Q: What does hybrid DFT (HSE06) give for anti-Ruddlesden-Popper Na4OI2?
A: The atomic volume is 25 Å³/atom.
In the lab, it shows a volume of 25.03 Å³/atom (diffraction).